DFT results

monoclinic InGaAlN$_3$ (Cm, #8), uniaxial [100] strain of -2.4% by PET-MAD-S 1.6 (machine-learned potential) => atomic volume 12 Å^3/atom
TiTaRu2 (Fm-3m) by r²SCAN => atomic volume 15 Å^3/atom
gray As by LDA => atomic volume 20 Å^3/atom [experiment: volume = 21.53 Å³/atom (diffraction)]
trigonal Pt$_2$Al$_3$ (P$\bar{3}$m1, #164), at a pressure of 12 GPa by EAM (force field) => atomic volume 15 Å^3/atom
LiRhGa2 (Fm-3m) by PBEsol => atomic volume 13 Å^3/atom [experiment: volume = 13.55 Å³/atom (diffraction)]
rhombohedral LuGa$_2$AlS$_6$ (R3, #146), +1.5% biaxial strain parallel to (0001) by MACE-MPA-0+D3(BJ) (machine-learned potential) => atomic volume 19 Å^3/atom
α-Ca$_2$SiO$_4$ (P$\bar{3}$m1, #164) by rigid-ion Morse (force field) => atomic volume 13 Å^3/atom [experiment: Ca2SiO4 (P21/c): volume = 12.32 Å³/atom (diffraction)]
orthorhombic SnGeO$_4$ (Cmmm, #65), uniaxial [100] strain of +1.5% by PBE => atomic volume 11 Å^3/atom
rock-salt NbC (Fm$\bar{3}$m, #225), at a pressure of 4.5 GPa by optB88-vdW => atomic volume 11 Å^3/atom [experiment: NbC (Fm-3m) at ambient pressure: volume = 11.16 Å³/atom (diffraction)]
monoclinic GaScAlInN$_4$ (Cm, #8) by LDA => atomic volume 10 Å^3/atom
orthorhombic Sr$_3$Co$_2$O$_5$ (Immm, #71) by PBE+U => atomic volume 15 Å^3/atom
hexagonal ScB$_7$N$_8$ (P$\bar{6}$m2, #187) by PBE+D3(BJ) => atomic volume 10 Å^3/atom
wurtzite MgTe (P63mc), -1% biaxial strain in the (0001) plane by PET-OMat-S (machine-learned potential) => atomic volume 34 Å^3/atom [experiment: unstrained MgTe (P63mc): volume = 33.00 Å³/atom (diffraction)]
GeVCSn (Pmm2) by PBE => atomic volume 19 Å^3/atom
orthorhombic WMo (Cmme, #67) by CHGNet 0.3.0 (machine-learned potential) => atomic volume 16 Å^3/atom
hexagonal TbNi4B (P6/mmm) by PBE => atomic volume 12 Å^3/atom
W2SeS6O3 (Cmmm) by PET-OMat-S (machine-learned potential) => atomic volume 23 Å^3/atom
trigonal MoVS$_3$Te (P3m1, #156) by PBE+D3(BJ) => atomic volume 18 Å^3/atom
ZrO2 (P42/nmc), +3.6% biaxial strain in the (001) plane by SevenNet-l3i5 (machine-learned potential) => atomic volume 12 Å^3/atom [experiment: unstrained ZrO2 (P42/nmc): volume = 11.16 Å³/atom (diffraction)]
orthorhombic HfTi$_3$Si$_8$ (C222, #21), +1% biaxial strain parallel to (001) by PET-MAD-S 1.6 (machine-learned potential) => atomic volume 15 Å^3/atom
trigonal Cd$_4$S$_3$Se (P3m1, #156) by r2SCAN+D4 => atomic volume 26 Å^3/atom
rock-salt PbTe (Fm-3m), at 6 GPa by SevenNet-l3i5 (machine-learned potential) => atomic volume 32 Å^3/atom [experiment: PbTe (Fm-3m) at ambient pressure: volume = 33.36 Å³/atom (120 K, diffraction)]
SrSn2Si2 (P-3m1), +1.5% uniaxial strain along [0001] by PBE => atomic volume 28 Å^3/atom
bcc Ru by PBEsol => atomic volume 14 Å^3/atom [experiment: Ru (P63/mmc): volume = 13.55 Å³/atom (diffraction)]
tetragonal AgBiGe$_2$P$_4$ (I$\bar{4}$, #82), +2% biaxial strain parallel to (001) by SevenNet-0 (machine-learned potential) => atomic volume 24 Å^3/atom
hexagonal WC$_2$ (P6$_2$22, #180) by PBE => atomic volume 9 Å^3/atom
cubic CSi$_7$ (P$\bar{4}$3m, #215) by GFN1-xTB (tight binding) => atomic volume 19 Å^3/atom
cubic MgInGe (F$\bar{4}$3m, #216) by PBE => atomic volume 26 Å^3/atom
monoclinic Li$_3$Ni$_3$TiO$_8$ (C2/c, #15) by PBE+U => atomic volume 9 Å^3/atom
rhombohedral Zr$_3$NbC$_4$ (R$\bar{3}$m, #166), -1% biaxial strain parallel to (0001) by PBEsol => atomic volume 12 Å^3/atom
orthorhombic Nd$_2$CrB$_4$ (Ibam, #72) by PBE => atomic volume 17 Å^3/atom
orthorhombic EuIrIn (Pnma, #62) by PBE+U => atomic volume 24 Å^3/atom